Simulation summary

| compound | space group | case | functional | result | observed |
|---|---|---|---|---|---|
| Sr2HfTiO6 | P4/mmm | P4/mmm order with 67% unlike pairs | PBEsol | density 6.463 g/cm³; mean distance to the nearest neighbour 2.137 Å | - |
| KAu2BN2 | I4/mmm | - | r²SCAN | density 8.414 g/cm³; mean distance to the nearest neighbour 1.986 Å; lattice constant a 4.134 Å; lattice constant c 10.90 Å; mean distance from the Au site to its 4 nearest neighbours 2.489 Å | - |
| SbNbTe4 | Imma | - | r²SCAN | density 6.071 g/cm³; mean distance to the nearest neighbour 2.840 Å; lattice constant a 7.644 Å; lattice constant b 8.602 Å; lattice constant c 12.06 Å; mean distance from the Sb site to its 6 nearest neighbours 3.005 Å | - |
| SbB3N4 | Pmm2 | - | PBE+D3(BJ) | density 3.325 g/cm³; mean distance to the nearest neighbour 1.482 Å; lattice constant a 2.636 Å; lattice constant b 6.469 Å; lattice constant c 6.156 Å; mean distance from the Sb site to its 3 nearest neighbours 2.240 Å | - |
| stannite Cu2CdSnS4 | I-42m | - | PBEsol | density 4.867 g/cm³; mean distance to the nearest neighbour 2.334 Å; lattice constant a 5.537 Å; lattice constant c 10.83 Å; mean distance from the Cd site to its 4 nearest neighbours 2.527 Å | density 4.75 g/cm³ (tetragonal), a = 5.593, c = 10.844 Å (powder XRD) |
| MgAgAs-type HoAuSn | - | +2% biaxial strain in the (001) plane | PBEsol | density 10.53 g/cm³; mean distance to the nearest neighbour 2.910 Å; shortest distance from Sn to its first shell of neighbours 2.910 Å; longest distance from Sn to its first shell of neighbours 2.910 Å; strain normal to the (001) plane -1.738 % | - |
| ScLaLuAlO6 | R3 | - | LDA | density 7.037 g/cm³; mean distance to the nearest neighbour 1.989 Å; lattice constant a 5.395 Å; lattice constant c 13.53 Å; mean distance from the Lu site to its 6 nearest neighbours 2.255 Å | - |
| ordered In0.75Ga0.25S | I-42m | - | LDA | density 5.049 g/cm³; mean distance to the nearest neighbour 2.520 Å; lattice constant a 7.556 Å; lattice constant c 6.249 Å; mean distance from the S site to its 2 nearest neighbours 2.378 Å | - |
| AgGaSSe | R3m | - | r²SCAN+D3(BJ) | density 5.914 g/cm³; mean distance to the nearest neighbour 2.502 Å; lattice constant a 3.551 Å; lattice constant c 44.52 Å; mean distance from the Ag site to its 4 nearest neighbours 2.615 Å | - |
| Fe5CoTe6 | P-3m1 | - | PBE | density 8.288 g/cm³; mean distance to the nearest neighbour 2.603 Å; lattice constant a 4.093 Å; mean distance from the Te site to its 6 nearest neighbours 2.683 Å | - |
| ReWSe4 | P-6m2 | - | PBE+D3(BJ) | density 9.665 g/cm³; mean distance to the nearest neighbour 2.530 Å; lattice constant a 3.279 Å; lattice constant c 12.66 Å; mean distance from the Re site to its 6 nearest neighbours 2.522 Å | - |
| HfSiC2 | Cm | - | LDA | density 7.924 g/cm³; mean distance to the nearest neighbour 1.944 Å; lattice constant a 27.00 Å; lattice constant b 3.254 Å; lattice constant c 5.511 Å; β of the conventional cell 93.32 ° | - |